First-principles data

Sn2Pt2S7Te [Cm] by r²SCAN => calculated band-gap energy 0.66 eV
In3Al3As2Sb4 [No. 156] by r²SCAN => calculated band-gap energy 0.00 eV
iron boride FeB2 [No. 62], at 15 GPa by HSE => calculated band-gap energy 1.22 eV
AgB [P-3m1] by TM => calculated band-gap energy 0.00 eV
ScGa2AlN4 [Amm2] by GW (G0W0@r2SCAN) => calculated band-gap energy 3.72 eV
KCdPO4 [No. 82] by HSE => calculated band-gap energy 5.03 eV
palladium zinc oxide Pd3ZnO6 [No. 65] by HISS => calculated band-gap energy 1.62 eV
Hg2Cu3S3Te2 [R3m] by HSE => calculated band-gap energy 0.00 eV
Lu2OSeF2 [No. 166], +2% biaxial strain in the (11-20) plane by r2SCAN+SOC => calculated band-gap energy 2.81 eV
L12 Pd3Sn, +3% biaxial strain in the (110) plane, other dimensions held by HISS => calculated band-gap energy 0.00 eV
cesium rubidium lithium phosphide CsRbLi4P2 [No. 25] by DD-r2SCANH => calculated band-gap energy 2.10 eV
intermetallic Nb2Co [No. 140] by BEEF-vdW => calculated band-gap energy 0.00 eV
barium strontium telluride Ba4SrTe5 [No. 166], +2.4% uniaxial strain along [0001] by GGA-PBEsol => calculated band-gap energy 1.44 eV
intermetallic Ti3Rh2CoAl3 [No. 189] by r2SCAN+rVV10 => calculated band-gap energy 0.00 eV
wurtzite GaSb [No. 186] by HSE => calculated band-gap energy 0.78 eV [expt.: GaSb (P63mc): band gap = 0.84 eV (nanostructure, monochromated valence EELS onset)]
cadmium zinc telluride CdZn5Te6 [No. 25] by HSE => calculated band-gap energy 2.06 eV
intermetallic WMoRu2 [No. 65] by LDA => calculated band-gap energy 0.00 eV
barium platinum oxide BaPtO3 [No. 63] by DD-r2SCANH => calculated band-gap energy 2.41 eV
ScZnAlO4 [R3m], +2.4% uniaxial strain along [0001] by r²SCAN => calculated band-gap energy 3.67 eV
sodium silver thallium chloride NaAg2TlCl6 [No. 146] by GW (G0W0@r2SCAN) => calculated band-gap energy 2.50 eV
GaAl3PNAs2 [No. 8] by rSCAN => calculated band-gap energy 0.15 eV
cubic CdSe [No. 216], +1.2% biaxial strain in the (110) plane by PBEsol+D3(BJ) => calculated band-gap energy 0.44 eV [expt.: unstrained CdSe (zincblende, F-43m): band gap = 1.7 eV (300 K)]
barium niobium gold arsenide BaNbAuAs2 [No. 119], on the lattice of BaNbNiAs2 by r²SCAN => calculated band-gap energy 0.00 eV
Heusler Co2MnGa [Fm-3m], -1% biaxial strain in the (111) plane by vdW-DF-cx => calculated band-gap energy 0.00 eV [expt.: unstrained Co2MnGa (Fm-3m): band gap = 0 eV (a metal, no gap)]